First-principles data

crystal; space group; case; theory; result; measured
Ga2AlB2N5; Imm2; -; DFT (PBEsol); theoretical minimum direct band gap 2.851 eV; -
Co2NiCuAl4; Pmm2; -; HISS; density of electronic states g(E) within roughly 0.2 eV on either side of the Fermi level 0.146 states/eV per atom; -
monoclinic C14H24Ge2; C2/m, monoclinic; -; HISS; theoretical electronic band gap 6.1 eV; -
orthorhombic Sn2Cu5Au; Pmm2, orthorhombic; -; r2SCAN meta-GGA; "ρ 10.41 g/cm3; nearest-neighbor distance averaged over all atoms 2.637 Å; a-axis lattice constant 4.296 Å; unit-cell edge length b 5.710 Å; unit cell dimension c 4.888 Å; average distance from the Au site to its 12 nearest neighbors 2.839 Å"; -
monoclinic WBi2O6; C2/m, monoclinic; -4.5% uniaxial strain along [010]; r2SCAN meta-GGA; "directionally averaged hole effective mass (harmonic mean) 2.490 m0; σ (uniaxial, tension positive) -11.88 GPa"; -
monoclinic GaNaCl3Br; Cc, monoclinic; -; r2SCAN meta-GGA; "directionally averaged hole effective mass (harmonic mean) 1.922 m0; relative energy E_rel (reference: P1 ordering) -1.753 meV per atom"; -
orthorhombic GaMn5; Cmmm, orthorhombic; +0.5% biaxial strain in the (001) plane; DFT (PBEsol); theoretical electronic band gap 0.0 eV; -
tetragonal Zn2CdMg2Se5; I-4m2, tetragonal; +3.6% uniaxial strain along [100], other dimensions held; r2SCAN meta-GGA; electron effective mass 0.15 m0; -
hieratite (K2SiF6); -; -; GW (G0W0@PBE); theoretical minimum direct band gap 11.86 eV; optical gap = 9.6 eV (powder, 7.3 K, exciton peak in synchrotron VUV luminescence excitation spectrum)
triclinic C6H6N4O2; P-1, triclinic; at 4 GPa; DFT-LDA; electron effective mass 2.26 m0; -
tetragonal CaSrTe4; P4/nbm, tetragonal; -0.8% uniaxial strain along [110]; HSE06 hybrid DFT; theoretical electronic band gap 0.7 eV; -
trigonal AlGaNAs; P3m1, trigonal; -; r2SCAN meta-GGA; atomic volume 17 Å³ per atom; -